usovite-type Ba2CaCuCr2F14: theory against experiment

Volume. Calculations give 13.52 Å³/atom with r²SCAN+U. Measurements give 13.40 Å³/atom (diffraction).